Crystal, Symmetry, Case, expt., Method, Remark, Volume [A^3/atom]
AgAuZr, "I4mm, tetragonal", -, -, PET-OMat-S (machine-learned potential), -, 19
PbPt3Si2Ti3, "Imm2, orthorhombic", -, -, PET-OMat-S (machine-learned potential), -, 18
AuCaGaSr, "R3m, rhombohedral", -, -, SevenNet-l3i5 (machine-learned potential), -, 34
ZnSnP2, P-4m2, -0.8% biaxial strain in the (001) plane, -, DFT-PBEsol, -, 22
CdI6Sn2, "C2/m, monoclinic", uniaxial [100] strain of +0.5%, -, rVV10, -, 40
O6ScSr2Ta, "I4/m, tetragonal", -, -, MACE-MPA-0 (machine-learned potential), -, 14
C5Hf2Si3, "I-4m2, tetragonal", -, -, DFT (r2SCAN), -, 12
InOSe2Y, "P4/nmm, tetragonal", -, -, AM05, -, 21
AlB2N3, "P3m1, trigonal", uniaxial [11-20] strain of +0.5%, -, DFT (r2SCAN), -, 7
CoCu5, "P4/mmm, tetragonal", uniaxial [001] strain of +0.75%, -, MEAM (force field), -, 12
Pd4S5Se3, "P3m1, trigonal", -, -, rVV10, -, 19
LiTaOsSn, F-43m, -, -, MS0, -, 15
CdTi2Mo, P4/mmm, -, -, DFT (LDA), -, 16
SSe3Zn4, "P3m1, trigonal", at 1.5 GPa, -, DFT (r2SCAN), -, 21
AsMg2N3, "Cmc2_1, orthorhombic", -, -, PET-OMat-S (machine-learned potential), -, 12
Al5As6Ga, "C222, orthorhombic", -, -, DFT (LDA), -, 22
Ge2PdPtTi2, "P-4m2, tetragonal", -, -, PET-OMat-S (machine-learned potential), -, 18
HI2Rb, "C2/c, monoclinic", -, -, rVV10, -, 40
C4GeSi4Sn, "I-4, tetragonal", uniaxial [001] strain of +0.75%, -, DFT (r2SCAN), -, 13
Au2Nb3, "I4/mmm, tetragonal", -, volume 17.34 Å³/atom (diffraction), MACE-MPA-0 (machine-learned potential), -, 18
NbFeP, F-43m, -, -, DFT (r2SCAN), -, 14
Ra2YBiO6, C2/m, -, -, PET-MAD-S 1.6 (machine-learned potential), -, 17
AlCo2Si, "Immm, orthorhombic", -, -, DFT-PBEsol, -, 11
AlAsBSb, "R3m, rhombohedral", -, -, DFT (r2SCAN), doubtful: the cell's symmetry or starting geometry may have kept it from a lower structure, 21
MoN3Sc, "Ama2, orthorhombic", -, -, DFT (LDA), -, 13
InZnZr2, "Pmmm, orthorhombic", -, -, HISS, -, 20
SSe2Y2, "Immm, orthorhombic", (100) plane strained biaxially by +3%, -, PET-OMAD-S (machine-learned potential), -, 28
Lu2C3N6, R-3c, -, "volume 15.13 Å³/atom (293 K, diffraction)", PET-OMAD-S (machine-learned potential), -, 15
beta-tellurium trioxide, -, at 4 GPa, TeO3 (R-3c) at ambient pressure: volume 11.35 Å³/atom (diffraction), PET-OMat-S+D3(BJ) (machine-learned potential), -, 11
Cu2W, "P6/mmm, hexagonal", -, -, MACE-MPA-0 (machine-learned potential), -, 13
Pb6SiO8, F-43m, -, -, MS-B86bl, -, 21
Al4As7NSb4, "R3m, rhombohedral", -, -, DFT-PBEsol, -, 25